We ran PBEsol+D3(BJ) on the trigonal GaAl2P2As (11-20) surface (P3m1, trigonal) (t_film = 5.9 Å) (remark: doubtful: it includes the strain energy of another functional's geometry) and found that its surface energy is 1.22 J/m2. We ran PBEsol+D3(BJ) on rhombohedral AlCd (R-3m, rhombohedral) (remark: doubtful: it includes the strain energy of another functional's geometry) and found that its formation energy is 0.12 eV/atom. We ran DFT-PBEsol on the monoclinic CuNiSe2S2 (110) surface (P2/m, monoclinic) (t_film = 8.7 Å) and found that its density of states within about 0.2 eV of the Fermi level is 0.584 states/eV per atom. When Ti2MoWFe8 (P3m1) is calculated with DFT-PBEsol (remark: doubtful), the net magnetic moment is 0.15 μB/atom. When the orthorhombic MoWVSi6 (100) surface (Fmm2, orthorhombic) (t_film = 9.0 Å) is calculated with DFT-PBE, the density of states within about 0.2 eV of the Fermi level is 0.686 states/eV per atom. We ran DFT-PBEsol on a Ga substitutional on Zn (Ga_Zn) (site 1 of 4) in monoclinic Zn4CdSSe4 (Cm, monoclinic) (1 of 12 replaced) and found that its lattice constant a is 6.983 Å, its lattice constant b is 4.032 Å, its lattice constant c is 16.61 Å, its mean distance from the doped site to its 4 nearest neighbours is 2.535 Å and its change in volume per atom is 1.412 %. We ran Stillinger-Weber (force field) on the zinc-blende mercury(II) selenide (110) surface (t_film = 6.7 Å) and found that its surface energy is 0.53 J/m2. We ran DFT-PBEsol on trigonal Nb3ZrC2N2 (P3m1, trigonal) and found that its lattice constant a is 3.065 Å, its lattice constant c is 10.84 Å, its density is 7.945 g/cm³, its mean distance to the nearest neighbour is 2.210 Å and its shortest distance between two atoms is 2.176 Å. We ran PET-OMat-S+D3(BJ) (machine-learned potential) on trigonal Ga3InTeSe3 (P3m1, trigonal) and found that its formation energy is -0.43 eV/atom. We ran SevenNet-l3i5 (machine-learned potential) on the monoclinic NiPdCoFe3 (010) surface (Cm, monoclinic) (t_film = 7.2 Å) and found that its surface energy is 2.30 J/m2. Experiment gives Cu (Fm-3m) a mean surface energy of 1.7 J/m² (approximate, solid-vapour). We ran DFT-PBEsol on the (111) surface of Cu (Fm-3m) (12.4 Å film) and found that its surface energy is 1.59 J/m2. When the (001) surface of Ti3O5 (Cmcm) (5.0 Å film) is calculated with DFT-PBE (remark: doubtful: it includes the strain energy of another functional's geometry), the surface energy is 0.90 J/m2. We ran DFT (LDA) on the tetragonal Na4OBr2 (001) surface (I4/mmm, tetragonal) (t_film = 14.5 Å) and found that its mean distance to the nearest neighbour is 2.425 Å, its distance between the film's outermost nuclei is 11.73 Å and its shortest distance between two atoms is 2.197 Å. When the (11-20) surface of InAlPAs (R3m) (8.2 Å film) is calculated with DFT-PBE, the ionization energy is 5.31 eV. When the orthorhombic SnMg (100) surface (Pmmn, orthorhombic) (t_film = 8.9 Å) is calculated with DFT (LDA), the density of states within about 0.2 eV of the Fermi level is 0.456 states/eV per atom. Measurements on the (111) surface of Pd (Fm-3m) find a work function of 5.67 eV ((111) face, from a review of measurements). When the (111) surface of palladium (Pd) (t_film = 11.4 Å) is calculated with DFT-PBE, the work function is 5.23 eV.